Crystal; Space group; Case; Functional; Remark; Atomic volume [Å3/atom]; expt.
ScVO3; R3c; -; MACE-MPA-0 (machine-learned potential); -; 11.3; -
zinc-blende CdS; F-43m; +1.6% uniaxial strain along [111]; r²SCAN; -; 25.5; unstrained CdS (F-43m): volume 24.81 Å³/atom (diffraction)
Zn4CdS3Te2; R3m, rhombohedral; -1.5% (11-20) biaxial strain; HSE06; -; 24.1; -
AlCsC2S5O; P1, triclinic; -; r²SCAN; -; 22.0; -
ε-Fe2N-type W2C; -; -; optPBE-vdW; -; 12.8; -
L12 CuPd3; -; -; MACE-MPA-0 (machine-learned potential); -; 14.6; -
CoMn; Pm-3m, cubic; +1.2% (110) biaxial strain; r²SCAN; -; 11.7; -
Bi4SOSe2Cl4; Cm; -; rVV10; -; 27.5; -
SnNbSSe3; P3m1, trigonal; -; optB88-vdW; -; 23.8; -
Zn3Cd4S6Se; R3m, rhombohedral; -; HSE06; -; 23.5; -
IrLi2Sb; F-43m, cubic; -; rev-vdW-DF2; -; 15.6; -
Sr2Cr2OTe2F2; I4/mmm; at 12 GPa; r²SCAN; -; 17.0; -
Cu2Sb; P6_3/mmc, hexagonal; -; PBEsol; -; 16.3; Cu2Sb (P4/nmm): volume 16.28 Å³/atom (diffraction)
Co3TiScLu; C2/m, monoclinic; -; MACE-MPA-0 (machine-learned potential); -; 15.2; -
LuCsS2O8; P-3m1, trigonal; -; HSE06; -; 18.4; -
AlSb; P6_3/mmc, hexagonal; +1% (0001) biaxial strain; LDA; -; 22.9; unstrained AlSb (F-43m): volume 28.86 Å³/atom (diffraction)
Zn2TiZrSi4; P4mm, tetragonal; -; PET-OMAD-S (machine-learned potential); -; 14.7; -
AgRuMo; I4mm, tetragonal; -; PBEsol; -; 15.4; -
K2SiN2; I4/mmm, tetragonal; -; PET-OMat-S (machine-learned potential); doubtful: the cell isn't fully relaxed; 22.5; -
TaAlBa2O6; Fm-3m, cubic; -; SevenNet-0+D3(BJ) (machine-learned potential); -; 12.8; -
Hg4Se3Te; R3m, rhombohedral; -; Stillinger-Weber (force field); -; 29.5; -
AlZr2Mg2; I4/mmm, tetragonal; -; r²SCAN+rVV10+SOC; -; 21.0; -
Ru6Ge2Si; P-6, hexagonal; -; LDA; -; 13.6; -
Ba2LaZrO6; C2/m; at 12 GPa; r²SCAN+SOC; -; 15.3; -